Simulation summary

We ran SCAN on Fe2Pt3CoNi2 (space group Pmm2) and found that its magnetization M is 1.40 μB/atom.

When CrGeTe3 (R-3) is measured, the net moment is 0.6 μB/atom (roughly, at 2 K, by SQUID magnetometry, on a single crystal). We ran DFT (LDA) on CGT (space group R-3) (cell parameters taken from CrSiTe3) and found that its magnetization M is 0.60 μB/atom.

As measured, unstrained Fe3Co (phase not stated) has a saturation moment per atom of 2.5 μB (approximate peak value of Fe-Co alloys near this composition). When Fe3Co (space group Cmmm) (uniaxial strain ∥ [001]: +1.5%) is calculated with LDA (VWN), the magnetization M is 2.05 μB/atom.

We ran PBE+U on Sr4Fe2O7 (space group Cmce) and found that its magnetization M is 0.00 μB/atom.

We ran DFT-PBEsol on P2FeGaO6 (space group R3m) and found that its magnetization M is 0.50 μB/atom.

We ran PBE+U on Cr3Fe2PdO8 (space group C2/m) and found that its magnetization M is 1.14 μB/atom.

When Li2Co12As3P4 (space group P-6) is calculated with DFT-PBE, the magnetization M is 0.18 μB/atom.

We ran SCAN on FeNbS4 (space group P-6m2) and found that its magnetization M is 0.45 μB/atom.